First-principles data

- BaSrZnTe3 (space group Pnma): r2SCAN meta-GGA atomic volume 36.1 Å³ per atom
- YOsSi3 (space group I4mm): GGA-PBEsol atomic volume 17.0 Å³ per atom
- ScMgNiIn (space group F-43m): HSE06 hybrid DFT atomic volume 17.3 Å³ per atom
- La7Te8 (space group Cmcm): r2SCAN+rVV10 atomic volume 34.9 Å³ per atom
- anorpiment (As2S3) (space group P-1): r2SCAN+D4 atomic volume 25.0 Å³ per atom; vs experimental value: volume 24.42 Å³/atom (diffraction)
- ScAl3O6 (space group C2/m): r2SCAN meta-GGA atomic volume 14.7 Å³ per atom
- Ir3AlGe3 (space group P41212): r2SCAN meta-GGA atomic volume 16.1 Å³ per atom
- Ta2Zn3Al14Si (space group R-3m): r2SCAN meta-GGA atomic volume 15.7 Å³ per atom
- CsK2As (space group Fm-3m): r2SCAN+rVV10 atomic volume 34.2 Å³ per atom
- Sr4Ti4O11 (space group P4/mmm): r2SCAN meta-GGA atomic volume 12.6 Å³ per atom
- Pt3TiO8 (space group P-1): r2SCAN+U atomic volume 13.1 Å³ per atom
- CdHfN2 (space group R-3m): r2SCAN+rVV10 atomic volume 12.6 Å³ per atom
- ScNb3O6 (space group P-62m): r2SCAN meta-GGA atomic volume 12.0 Å³ per atom
- Ag4Mn3O8 (space group P41212): r2SCAN+U atomic volume 11.9 Å³ per atom
- wurtzite ZnS: r2SCAN meta-GGA atomic volume 19.6 Å³ per atom; vs experimental value: volume 19.81 Å³/atom (diffraction)
- Pd3Te4 (space group Fd-3m): r2SCAN meta-GGA atomic volume 25.4 Å³ per atom
- HfTaCP (space group Pm): r2SCAN meta-GGA atomic volume 14.2 Å³ per atom
- In2O3 (space group P42cm), no spin: r2SCAN meta-GGA atomic volume 13.2 Å³ per atom; vs experimental value: In2O3 (R-3c): volume 12.61 Å³/atom (diffraction)
- Ta4Pt5Ga4 (space group P-43m): r2SCAN meta-GGA atomic volume 17.7 Å³ per atom
- ordered Mg0.8Cd0.2S (space group R-3m): r2SCAN meta-GGA atomic volume 18.2 Å³ per atom
- BaSnTe2 (space group R-3m): r2SCAN meta-GGA atomic volume 38.4 Å³ per atom
- LaAl3Si4 (space group P-4m2): r2SCAN meta-GGA atomic volume 19.0 Å³ per atom
- NF3 (space group P-3): r2SCAN+rVV10 atomic volume 13.4 Å³ per atom
- B2O3 (space group I213): r2SCAN meta-GGA atomic volume 43.7 Å³ per atom; vs experimental value: B2O3 (P3121): volume 9.05 Å³/atom (diffraction)
- beta-CrPO4: r2SCAN+U atomic volume 10.3 Å³ per atom; vs experimental value: CrPO4 (Imma): volume 11.74 Å³/atom (diffraction)
- ZrCoRuIn (space group F-43m): r2SCAN+rVV10 atomic volume 16.0 Å³ per atom
- Cs2Hf2Ge3Ta2O16 (space group Cmm2): r2SCANh atomic volume 22.1 Å³ per atom
- β-BiB3O6, no spin: r2SCAN meta-GGA atomic volume 10.8 Å³ per atom; vs experimental value: BiB3O6 (C2): volume 11.13 Å³/atom (diffraction)
- ZnB2O4 (space group I-4): HSE06 hybrid DFT atomic volume 8.3 Å³ per atom
- Si13F42 (space group Pm): HSE06 hybrid DFT atomic volume 20.3 Å³ per atom
- BePO2N (space group Cc): r2SCAN meta-GGA atomic volume 10.2 Å³ per atom
- Ca3Ta4N8 (space group R-3m): r2SCAN meta-GGA atomic volume 12.6 Å³ per atom